Simulation summary

Calculations on La<sub>2</sub>O<sub>8</sub>SbTa in Cm (biaxial ε<sub>∥</sub> = +2%, (010) plane) with HSE06+D3(BJ) yield a theoretical smallest direct gap of 5.093 eV.

Calculations on ordered Ga<sub>2</sub>Sn<sub>0.5</sub>Si<sub>0.5</sub>O<sub>5</sub> in Amm2 (at the lattice parameters of Al<sub>4</sub>SnSiO<sub>10</sub>) with HSE06@PBE yield a theoretical smallest direct gap of 5.016 eV.

Calculations on HfO<sub>3</sub>Pb in P4mm (at the lattice parameters of PbTiO<sub>3</sub>) with HSE06 yield a theoretical smallest direct gap of 3.624 eV. As measured, unstrained HfO3Pb (perovskite, Pbam) has a band gap of 3.4 eV (optical measurement).

With mBJ, we obtain for AlBNP in P-6m2 (at the lattice parameters of AlBNAs) a theoretical smallest direct gap of 0.885 eV.

With PBE0@PBE, we obtain for AlGa<sub>2</sub>P<sub>3</sub> in I-4m2 (pressurized to 2 GPa) a theoretical smallest direct gap of 3.146 eV.

Calculations on InGaPAs in P3m1 with PBE (remark: doubtful: the gap is so narrow that the bands may be crossed or inverted) yield a theoretical smallest direct gap of 0.107 eV.

Calculations on PbFCl-type BrFPb (at the lattice parameters of PbFCl) with HSE06@PBE yield a theoretical smallest direct gap of 3.396 eV.

Calculations on M'-YTaO4 in P2/c (started as Pc) with HSE06@PBE yield a theoretical smallest direct gap of 6.371 eV. As measured, YTaO4 (C2/c) has an optical gap of 5.0 eV (single crystal, absorption edge from Tauc plots of polarized transmittance).

With GFN1-xTB (tight binding), we obtain for 3C-SiC in F-43m a theoretical smallest direct gap of 3.830 eV. Experimentally, it has a smallest direct gap of 6.0 eV (cubic, 300 K).

Calculations on zinc-blende BP in F-43m (+0.8% biaxial strain in the (001) plane) with PW91 yield a theoretical smallest direct gap of 3.290 eV. Measurements on BP (F-43m) find a smallest direct gap of 4.25 eV (film, photo- and electroreflectance).

With PBE0@PBE, we obtain for ordered Mg<sub>0.5</sub>Zn<sub>0.5</sub>O in P3m1 (biaxial ε<sub>∥</sub> = +2%, (0001) plane) a theoretical smallest direct gap of 4.098 eV. Measurements on Mg0.5Zn0.5O (alloy, P63mc) find a band gap of 4.5 eV (film).

With SCAN, we obtain for ordered ScGa<sub>0.5</sub>Al<sub>0.5</sub>O<sub>3</sub> in P-6m2 (-0.75% strain applied along the [1-100] axis) a theoretical smallest direct gap of 3.967 eV.

With PBEsol, we obtain for B<sub>2</sub>NP in P-4m2 (-2.4% equibiaxial strain in (001), other strain components zero) a theoretical smallest direct gap of 0.229 eV.

With GW (G₀W₀@PBE), we obtain for ordered LaGa<sub>0.5</sub>Al<sub>0.5</sub>O<sub>3</sub> in P4/mmm (pressurized to 7.5 GPa) a theoretical smallest direct gap of 4.929 eV.

Calculations on ordered Ge<sub>0.25</sub>Si<sub>0.75</sub> in P3m1 with GW (G₀W₀@PBE) yield a theoretical smallest direct gap of 1.289 eV.

With GW (G₀W₀@PBE), we obtain for ordered In<sub>0.25</sub>Ga<sub>0.5</sub>Al<sub>0.25</sub>As in Cm a theoretical smallest direct gap of 1.464 eV.

With HSE06@PBE, we obtain for θ-Al<sub>2</sub>O<sub>3</sub> (biaxial ε<sub>∥</sub> = +0.8%, (001) plane) a theoretical smallest direct gap of 6.617 eV. As measured, unstrained Al2O3 (R-3c) has a band gap of 8.8 eV.

With HSE06, we obtain for AlO<sub>3</sub>Sc in C2/c a theoretical smallest direct gap of 5.797 eV.

Calculations on ordered Si<sub>2.5</sub>Ge<sub>0.5</sub>N<sub>4</sub> in Pm with PBEsol yield a theoretical smallest direct gap of 4.085 eV.

Calculations on ScGaN2 in P3m1 (on the lattice of InGaN2) with GW (G₀W₀@PBE) yield a theoretical smallest direct gap of 2.604 eV.

With HSE06@PBE, we obtain for Ag<sub>3</sub>Cl<sub>4</sub>Li in C2/m (+3% equibiaxial strain in (001), other strain components zero) a theoretical smallest direct gap of 2.885 eV.

With PBE, we obtain for InAlSb2 in P-4m2 (+4.5% shear strain between [001] and [110]) a theoretical smallest direct gap of 0.556 eV.

With RPBE, we obtain for Al<sub>2</sub>In<sub>5</sub>N<sub>7</sub> in R-3m a theoretical smallest direct gap of 0.654 eV.

With LAK, we obtain for ordered Cs<sub>0.5</sub>Rb<sub>0.5</sub>InCl<sub>3</sub> in F-43m a theoretical smallest direct gap of 2.459 eV.

With HSE06@PBE, we obtain for a sheet of WMo2S6 a theoretical smallest direct gap of 2.265 eV.

Calculations on an isolated sheet of InS (isotropic in-plane strain of +1%) with PW91 yield a theoretical smallest direct gap of 2.037 eV.

Calculations on ordered Sn<sub>0.5</sub>Si<sub>0.5</sub>O<sub>2</sub> in Cmmm (uniaxial [100] strain of +1%, laterally clamped) with GW (G₀W₀@LDA) yield a theoretical smallest direct gap of 3.671 eV.

With PBE0@PBE, we obtain for O<sub>10</sub>SbTa<sub>3</sub> in Pm a theoretical smallest direct gap of 3.902 eV.

With MS2, we obtain for wurtzite MgTe in P63mc a theoretical smallest direct gap of 3.166 eV. Experimentally, it has a band gap of 3.49 eV (β, wurtzite, direct).

With SCAN, we obtain for MoSi<sub>6</sub>W<sub>2</sub> in C222 ([001]–[010] shear strain: +4.5%) (remark: doubtful: the gap is so narrow that the bands may be crossed or inverted) a theoretical smallest direct gap of 0.764 eV.

Calculations on Au<sub>2</sub>Br<sub>3</sub>Cs in Cmcm with optB88-vdW yield a theoretical smallest direct gap of 1.368 eV.

With PBE+D3(BJ), we obtain for SnSSe in C2/m (+1% uniaxial strain along [010], other dimensions held) a theoretical smallest direct gap of 0.958 eV.